DFT results

In experiments on BaSi (Cmcm), the formation enthalpy is -100.2 kJ/mol (powder, Knudsen effusion vapour pressures). With GGA-PBE, we obtain for BaSi (Cmcm, no. 63) a formation energy from the elements of -0.45 eV/atom. Calculations on RuZr<sub>2</sub>N (P6<sub>3</sub>/mmc, no. 194) with GGA-PBEsol yield a formation energy from the elements of -1.02 eV/atom. Calculations on RhTe (P6<sub>3</sub>/mmc, no. 194) with GGA-PBEsol (remark: doubtful) yield a formation energy from the elements of -0.33 eV/atom. With LDA, we obtain for Ca<sub>3</sub>AsCl<sub>3</sub> (Pm-3m, no. 221) a formation energy from the elements of -2.21 eV/atom. With MACE-MPA-0 (machine-learned potential), we obtain for AlCoRhTa (P4mm, no. 99) a formation energy from the elements of -0.61 eV/atom. With r²SCAN, we obtain for MoSiC<sub>2</sub> (P6<sub>3</sub>mc, no. 186) a formation energy from the elements of 0.21 eV/atom. With r²SCAN, we obtain for MoNbTaC<sub>2</sub> (R3m, no. 160) a formation energy from the elements of -0.53 eV/atom. Calculations on Al<sub>3</sub>Ru<sub>2</sub> (I4/mmm, no. 139) with PET-MAD-S 1.6 (machine-learned potential) yield a formation energy from the elements of -0.76 eV/atom. Calculations on TiHf<sub>3</sub>N<sub>4</sub> (P4/mmm, no. 123) with PET-OMAD-S (machine-learned potential) yield a formation energy from the elements of -1.93 eV/atom. Calculations on KAsS<sub>2</sub> (R-3m, no. 166) with GGA-PBEsol yield a formation energy from the elements of -0.60 eV/atom. Calculations on TaVO<sub>4</sub> (I-4m2, no. 119) with GGA-PBEsol yield a formation energy from the elements of -2.64 eV/atom. With r²SCAN, we obtain for Ti<sub>2</sub>CIn MAX phase a formation energy from the elements of -0.83 eV/atom.